{"formula": "Co₅NiGe₃", "sg": "P6₃/mcm, #193", "case": "pressurized to 2 GPa", "xc": "r2SCAN meta-GGA", "density of states within about 0.4 eV of the Fermi energy [states/eV per atom]": 0.755, "electron spin polarization in an energy window around EF [%]": -10.69, "maximum spin magnetic moment on a single atom [μ_B]": 1.372}
{"formula": "Al₆NiTi", "sg": "C2, #5", "case": "under uniaxial strain of -1.6% in the [100] direction", "xc": "HSE06 hybrid DFT", "calculated E_gap [eV]": 0.00}
{"formula": "ordered Zr₀.₂₅Ti₀.₇₅S₂", "sg": "P2/m, #10", "xc": "HSE06+D3", "density ρ [g/cm3]": 3.245, "mean nearest-neighbour distance [Å]": 2.429}
{"formula": "LiCrO₂ (lithium chromium oxide)", "sg": "C2/m, #12", "case": "(001) plane strained biaxially by +1.5%", "xc": "HSE06 hybrid DFT", "calculated E_gap [eV]": 4.73}
{"formula": "SnAl₂Cu₃", "sg": "Amm2, #38", "xc": "PET-OMAD-S (machine-learned potential)", "remark": "without LO-TO splitting", "highest phonon wavenumber at q = 0 (without LO–TO splitting) [1/cm]": 319}
{"formula": "CdH2F4", "sg": "Fddd", "xc": "vdW-DF2", "E_form [eV/atom]": -1.96}
{"formula": "NbHfAgC", "sg": "P2/m, #10", "xc": "GGA-PBEsol", "θD^el [K]": 386.3}
{"formula": "Mg₃Sc₂Ge", "sg": "Pm, #6", "xc": "r2SCAN meta-GGA", "cell volume per atom [Å³ per atom]": 21.0}
{"formula": "Ni₂PdSi₂", "sg": "I4/mmm, #139", "xc": "HSE06 hybrid DFT", "density of states within about 0.2 eV of the Fermi energy [states/eV per atom]": 0.425}
{"formula": "UGeS", "sg": "P4/nmm, #129", "xc": "MACE-MPA-0 (machine-learned potential)", "K0 [GPa]": 86}
{"formula": "MgLiBN₂", "sg": "I4̄m2, #119", "xc": "r2SCAN+rVV10", "E_form [eV/atom]": -1.14}
{"formula": "GaNiO₃", "sg": "P6₃/mmc, #194", "xc": "GGA-PBEsol", "calculated E_gap [eV]": 0.00}
{"formula": "In₂CO", "sg": "R3̄m, #166", "case": "under biaxial strain of +1.6% in the (0001) plane, other dimensions fixed", "xc": "PET-MAD-S 1.6 (machine-learned potential)", "ΔE vs. the undeformed cell [meV per atom]": 6.815, "half-trace of the in-plane stress tensor (compression negative) [GPa]": 4.503}
{"formula": "PtNa₂C₆N₆", "sg": "P3̄1m, #162", "case": "(0001) plane strained biaxially by +1%", "xc": "GGA-PBEsol", "electron effective mass [m₀]": 3.31}
{"formula": "WNi7", "sg": "Fm-3m", "case": "+2.4% uniaxial strain along [111]", "xc": "LDA (VWN)", "remark": "doubtful", "net spin moment [μ_B/atom]": 0.00}
{"formula": "Lu₂S₂Te", "sg": "Immm, #71", "xc": "GGA-PBEsol", "hole effective mass (harmonic mean over directions) [m₀]": 0.292, "polycrystalline shear modulus in the Voigt-Reuss-Hill approximation [GPa]": 28.14, "Young's modulus E in the Hill approximation [GPa]": 71.32, "Poisson's ratio νH in the Hill approximation": 0.267, "polycrystalline longitudinal sound velocity [km s⁻¹]": 3.659}
{"formula": "AlCo₈NbTi₂", "sg": "Fmmm, #69", "case": "(001) plane strained biaxially by -1%", "xc": "r2SCAN+rVV10", "density of states within about 0.4 eV of the Fermi energy [states/eV per atom]": 0.858}
{"formula": "TiMo2S6", "sg": "P-31m", "case": "on the lattice of TiSn2S6", "xc": "r2SCAN+rVV10", "density of states within about 0.2 eV of the Fermi energy [states/eV per atom]": 0.482, "electron spin polarization in an energy window around EF [%]": 99.92, "maximum spin magnetic moment on a single atom [μ_B]": 1.719}
{"formula": "A15 Cr3Rh", "sg": "Pm-3n", "case": "+3% shear strain between [110] and [001]", "xc": "GGA-PBEsol", "density of states within about 0.2 eV of the Fermi energy [states/eV per atom]": 1.590, "ΔE vs. the undeformed cell [meV per atom]": 2.768, "shearing stress (τ) [GPa]": 2.414}
{"formula": "PbSn2ZnTe4", "sg": "P4mm", "xc": "PET-OMAD-S (machine-learned potential)", "remark": "without LO-TO splitting", "highest phonon wavenumber at q = 0 (without LO–TO splitting) [1/cm]": 132}
{"formula": "Ge₃SnSe₂Te₂", "sg": "P4mm, #99", "case": "under uniaxial strain of +0.8% in the [110] direction", "xc": "HSE06 hybrid DFT", "calculated E_gap [eV]": 0.59}
{"formula": "Ni₂PtPdTi₄Si₄", "sg": "Pm, #6", "case": "lattice fixed to that of Hf₄PdPtNi₂Si₄", "xc": "HSE03", "calculated E_gap [eV]": 0.76}
{"formula": "ordered Ba₀.₅Sr₀.₅Pb₂", "sg": "P2/m, #10", "xc": "r2SCAN meta-GGA", "cell volume per atom [Å³ per atom]": 36.6}
{"formula": "BaSr2Lu2O6", "sg": "I4/mmm", "case": "on the lattice of BaSr2Sc2O6", "xc": "HSE06 hybrid DFT", "electron effective mass [m₀]": 1.01}
{"formula": "Bi₂Ba₂O₅", "sg": "P2₁/c, #14", "case": "pressurized to 4.5 GPa", "xc": "SevenNet-l3i5 (machine-learned potential)", "cell volume per atom [Å³ per atom]": 17.9}
{"formula": "Ru₂MoTi", "sg": "P4/mmm, #123", "case": "(100) plane strained biaxially by -0.8%", "xc": "PET-MAD-S 1.6 (machine-learned potential)", "cell volume per atom [Å³ per atom]": 14.5}
{"formula": "Hg5S2Te3", "sg": "I-4m2", "case": "+2.25% shear strain between [001] and [110]", "xc": "GGA-PBEsol", "ΔE vs. the undeformed cell [meV per atom]": 0.770, "shearing stress (τ) [GPa]": 0.362}
{"formula": "Zr2PdNi3Al2", "sg": "P3m1", "xc": "WC", "remark": "doubtful: the average over energy may be far from the value at the Fermi level itself, and can even change the other way", "density of states within about 0.2 eV of the Fermi energy [states/eV per atom]": 0.669}
{"formula": "RuSi (ruthenium monosilicide)", "sg": "P2₁/c, #14", "xc": "GGA-PBEsol", "calculated E_gap [eV]": 0.00, "experiment": "RuSi (P213): band gap = 0.26 eV (electrical transport)"}
{"formula": "YAgS₂O₈", "sg": "C2/m, #12", "xc": "revTPSS", "absorption edge at α = 10 μm⁻¹ [eV]": 5.919, "R(589 nm) [%]": 6.898, "real part of the complex refractive index at 589 nm": 1.712, "imaginary refractive index (589 nm)": 0.000, "real part of the complex refractive index at 193 nm": 2.229, "imaginary refractive index (193 nm)": 0.292}
{"formula": "FrMnBi", "sg": "P4/nmm", "case": "on the lattice of FrMnSb", "xc": "GGA-PBEsol", "mean nearest-neighbour distance [Å]": 3.088, "⟨dNN⟩ (Bi site, 4-fold coordination) [Å]": 2.781}
{"formula": "CoTiSi", "sg": "Pnma, #62", "xc": "CHGNet 0.3.0 (machine-learned potential)", "cell volume per atom [Å³ per atom]": 13.1}